DFT results

1. C18H12AuS12 [P-1]: rVV10 volume 13 Å³/atom [measured: volume 12.71 Å³/atom (9 K, diffraction)]
2. orthorhombic Ni4Si4VZr2 [Imm2, #44]: r2SCAN volume 14 Å³/atom
3. tetragonal CrPPdPt4 [P4/mmm, #123]: r2SCAN unit-cell parameter a 3.908 Å, c 6.884 Å, density ρ 15.32 g/cm³, mean NN distance 2.525 Å
4. tetragonal Al5PtTi4 [P4/m, #83], ε_[001] = -1.2%, uniaxial: r2SCAN volume 16 Å³/atom
5. cadmoselite (CdSe), shear strain of +6.75% between the [11-20] and [0001] directions: LDA energy relative to the unstrained structure 5.289 meV per atom, shear stress τ 0.925 GPa
6. orthorhombic Al4Ba2CuIr [Amm2, #38], (100) plane strained biaxially by +1.2%: PBEsol volume 23 Å³/atom
7. monoclinic C4H3N3 [Pc, #7]: r²SCAN+D3(BJ)-ATM calculated smallest valence-to-conduction band gap at the same k-point 4.692 eV
8. monoclinic Ag2HgSeSiTe3 [Cm, #8]: PBEsol arithmetic mean of the Voigt and Reuss shear moduli 12.95 GPa, E_VRH 35.23 GPa, ν_VRH 0.360, longitudinal sound speed in the polycrystalline material 3.022 km/s, transverse acoustic velocity vT in polycrystalline form 1.415 km/s, θD from elastic constants 154.2 K
9. rhombohedral HfMoS6Ti [R3, #146]: rVV10 density of electronic states g(E) within roughly 0.2 eV on either side of the Fermi level 0.450 states/eV per atom, spin polarization around the Fermi energy 53.25 %, maximum spin magnetic moment on a single atom 1.283 μ_B
10. Na3ScCl6 [R-3], on the lattice of Na3LuCl6: PBEsol mean NN distance 2.588 Å, avg. NN distance at the Sc site (6 neighbors) 2.493 Å
11. C2H7N3O2 [P-1]: r²SCAN+D3(BJ) volume 8 Å³/atom [measured: volume 7.98 Å³/atom (293 K, diffraction)]
12. monoclinic Mn3YZn9 [C2/m, #12]: r2SCAN (remark: not the ground state) density of electronic states g(E) within roughly 0.4 eV on either side of the Fermi level 0.487 states/eV per atom, spin polarization around the Fermi energy -19.84 %, maximum spin magnetic moment on a single atom 3.812 μ_B
13. tetragonal AsBiCa2OSr2 [I4mm, #107]: PBE0-1/3 calculated smallest valence-to-conduction band gap at the same k-point 2.775 eV, median photon energy of the optical transitions 5.831 eV
14. TlRbK2Cl4 [P2/m]: PET-MAD-S 1.6 (machine-learned potential) compression modulus 19 GPa
15. tetragonal CO2 [P4_2/mnm, #136], under 0.5 GPa pressure: PBEsol+D3(BJ) calculated VBM–CBM gap 6.5 eV
16. orthorhombic Ni4RuSi5 [Cmmm, #65]: r2SCAN (remark: doubtful: it includes the strain energy of another functional's geometry) enthalpy of formation -0.3 eV/atom
17. rhombohedral Bi2HfO6Sn [R3, #146]: PBEsol static εr 61
18. rhombohedral CGe4Si3 [R3m, #160], +3% biaxial (11-20) strain at constant perpendicular cell length: GFN1-xTB (tight binding) density of electronic states g(E) within roughly 0.2 eV on either side of the Fermi level 0.126 states/eV per atom, energy relative to the unstrained structure 21.01 meV per atom, mean biaxial stress (tension positive) 4.630 GPa
19. fluorite O2Ti: HSE06 volume 9 Å³/atom [measured: O2Ti (P42/mnm): volume 10.39 Å³/atom (300 K, diffraction)]
20. orthorhombic AlNbO6Pb2 [Amm2, #38]: PBEsol (remark: doubtful) average electron effective mass 0.89 m0
21. tetragonal Ba2NbO6Sn [P4/mmm, #123]: r2SCAN density of electronic states g(E) within roughly 0.2 eV on either side of the Fermi level 0.374 states/eV per atom
22. orthorhombic CoNiRhV [Pmmm, #47], lattice parameters set to VRhCoPt values: r2SCAN (remark: doubtful) magnetic moment per atom 0.2 Bohr magnetons per atom
23. MnFe3Ni12 [P4/mmm], -0.5% uniaxial strain along [110]: PBEsol magnetic moment per atom 1.2 Bohr magnetons per atom
24. trigonal HfS4Se6Sn4 [P3m1, #156]: LDA volume 23 Å³/atom